Compound, Symmetry, Functional, V/N [Å^3/atom], expt.
monoclinic Sn2TeSe, P21/m, r2SCAN+rVV10, 29.8, -
K2NiF4-type distrontium ruthenate, -, r2SCAN, 13.7, volume = 13.60 Å³/atom (diffraction)
cubic barium zirconate, Pm-3m, r2SCANh, 14.8, -
YNiSi2, Cmcm, r2SCAN, 16.1, -